## LaNbO$_4$ in F$\bar{4}$3m, cubic
hybrid DFT (HSE06) results
remark: without LO-TO splitting
highest Γ-point phonon frequency: 952 cm⁻¹
experimental value: LaNbO4 (C2/c): highest zone-centre phonon = 803 cm⁻¹ (at room temperature, by Raman spectroscopy, on a polycrystal)